Q: What does DFT (PBEsol) give for W$_3$ReGa$_2$C [Fd$\bar{3}$m]?
A: The mass per unit volume is 15.78 g/cc, the energy relative to competing phases is 180 meV per atom and the D(E$_F$) is 0.70 per eV per atom.

Q: What does r2SCAN meta-GGA give for CaCo$_2$Si$_2$ [I4/mmm]?
A: The v$_F$ (rms) is 5.55 10⁵ m/s.

Task: estimate the r2SCAN meta-GGA result for InTa$_2$S$_4$ [Pmm2].
Answer: mass per unit volume 6.47 g/cc, cohesive energy (E$_{coh}$) 5.41 eV atom⁻¹ and D(E$_F$) 0.305 per eV per atom

Q: What does r2SCAN+rVV10 give for CaHg$_2$Cd$_2$O$_4$(OH)F [C2/m]?
A: The mass per unit volume is 7.45 g/cc, the energy relative to competing phases is 33 meV per atom and the cohesive energy (E$_{coh}$) is 3.51 eV atom⁻¹.

Task: estimate the r2SCAN meta-GGA result for CoNi3GaGe3 [Pm].
Answer: ΔE$_f$ -0.2 eV atom⁻¹

Q: What does r2SCAN meta-GGA give for the (010) surface of Pt5Si3 [Pbam]?
A: The workfunction is 5.1 eV.

Task: estimate the r2SCAN meta-GGA result for L12 Pt$_3$Ga.
Answer: cell volume per atom 15 Å3/atom
In the lab, Pt3Ga (P4/mbm) shows a volume of 14.76 Å³/atom (diffraction).

Q: What does the study of a defect (r2SCAN, against HSE06's band edges) give for a phosphorus-for-sulfur substitution in MgCdBe$_2$S$_4$ [I$\bar{4}$]?
A: The defect formation energy (DFE) with E$_F$ at the center of the band gap, under defect-favoring growth conditions is 1.27 eV.

Q: What does r2SCAN meta-GGA give for the (10-12) surface of Re2C [P63/mmc]?
A: The specific surface energy is 4.0 J m⁻².

Q: What does r2SCAN meta-GGA give for the (112) surface plane of La$_2$Ni$_2$Zn [Immm] (NM calculation)?
A: The workfunction is 2.8 eV.

Task: estimate the HSE06 hybrid DFT result for SrSbF$_7$ [P$\bar{1}$].
Answer: calculated bandgap 6.2 eV

Task: estimate the PBE0 result for Sr$_2$ZrGeO$_6$ [I4/m].
Answer: cell volume per atom 12 Å3/atom